Simulation summary

## Bi2Mg2Ca (space group P6_3/mmc), compare: structure
RPBE results
V0 (RPBE): 32.47 Å^3/atom
energy of formation E_f at the RPBE level: -0.496 eV/atom
observed: Bi2Mg2Ca (P-3m1): volume = 29.76 Å³/atom (diffraction)